vdW-DF run on triclinic CaMgMo2N6 [P1], +1% biaxial strain in the (010) plane finished: harmonic average of the effective mass of holes over crystal directions = 0.993 m_e
GGA-PBEsol run on monoclinic GaO4Sb [C2/m] (remark: doubtful) finished: harmonic average of the effective mass of holes over crystal directions = 5.367 m_e
r²SCAN run on monoclinic C2CdN2Se2 [P21/c] finished: harmonic average of the effective mass of holes over crystal directions = 1.289 m_e
MS2 run on tetragonal BiFPbSe2 [P4/nmm], on the lattice of BaBiSe2F finished: harmonic average of the effective mass of holes over crystal directions = 0.198 m_e, median photon energy hν for optical transitions = 2.025 eV
r²SCAN run on 3R-CuO2Sc, +4.5% biaxial strain in the (11-20) plane, other dimensions held (remark: doubtful) finished: harmonic average of the effective mass of holes over crystal directions = 1.164 m_e
GGA-PBEsol run on tetragonal Cd2Se5Zn3 [I-4m2], +3.6% biaxial strain in the (001) plane finished: harmonic average of the effective mass of holes over crystal directions = 0.178 m_e, elastic strain energy = 11.28 meV/atom, avg. in-plane stress (+ = tension) = 1.989 GPa
BEEF-vdW run on LiLa2NbO6 [R3] finished: harmonic average of the effective mass of holes over crystal directions = 1.548 m_e
optB88-vdW run on monoclinic C2H9N4O4P [Cc] (remark: doubtful) finished: harmonic average of the effective mass of holes over crystal directions = 5.715 m_e
r²SCAN run on monoclinic S3Zr [P21/m] finished: harmonic average of the effective mass of holes over crystal directions = 0.727 m_e [experiment: hole mass = 0.49 m_e (along a, nano-ARPES)]
r2SCAN+D3(BJ) run on C5H5N3S [P-1] (remark: doubtful) finished: harmonic average of the effective mass of holes over crystal directions = 3.742 m_e
r2SCAN+rVV10 run on rhombohedral CSe2 [R-3c] finished: harmonic average of the effective mass of holes over crystal directions = 1.915 m_e
GGA-PBEsol run on tetragonal Hf2InO6Rb [P4/mmm] (remark: doubtful) finished: harmonic average of the effective mass of holes over crystal directions = 1.748 m_e
LDA run on C10H10Cl2ZnN6O2 [P-1] (remark: doubtful) finished: harmonic average of the effective mass of holes over crystal directions = 1.709 m_e
r2SCAN+D3(BJ) run on C6H10INO2 [P-1] finished: harmonic average of the effective mass of holes over crystal directions = 3.158 m_e
GGA-PBEsol run on BaSnZrTiO6 [P4mm] (remark: doubtful) finished: harmonic average of the effective mass of holes over crystal directions = 0.712 m_e
SCC-DFTB+LJ (tight binding) run on C32H22O2 [P21/c] (remark: doubtful) finished: harmonic average of the effective mass of holes over crystal directions = 7.220 m_e
GGA-PBEsol run on rhombohedral Al5As2Sb3 [R3m] finished: harmonic average of the effective mass of holes over crystal directions = 0.193 m_e
r2SCAN+D3(BJ) run on trigonal Hf2SSe5Sn [P3m1], +1% biaxial strain in the (0001) plane finished: harmonic average of the effective mass of holes over crystal directions = 0.323 m_e, elastic strain energy = 2.213 meV/atom, avg. in-plane stress (+ = tension) = 1.471 GPa
r²SCAN run on triclinic K2S7SeSn4 [P1], +3% biaxial strain in the (010) plane (remark: doubtful) finished: harmonic average of the effective mass of holes over crystal directions = 2.848 m_e
TASK run on C10H8I2N2Pt [C2/c] (remark: doubtful) finished: harmonic average of the effective mass of holes over crystal directions = 3.625 m_e
r2SCAN+rVV10+SOC run on monoclinic C7H5IO2 [P21], at 3 GPa finished: harmonic average of the effective mass of holes over crystal directions = 1.246 m_e
GGA-PBEsol run on SrTiO3 [I4/m], +1% biaxial strain in the (001) plane finished: harmonic average of the effective mass of holes over crystal directions = 2.274 m_e, elastic strain energy = 0.770 meV/atom, avg. in-plane stress (+ = tension) = 0.988 GPa
r2SCAN+D3(BJ) run on monoclinic C4H11NO2 [P21/c], at 1.5 GPa (remark: doubtful: two programs disagree under rVV10) finished: harmonic average of the effective mass of holes over crystal directions = 1.403 m_e
r2SCAN+D3(BJ) run on monoclinic HfS2Se4Sn2 [Cm] finished: harmonic average of the effective mass of holes over crystal directions = 0.542 m_e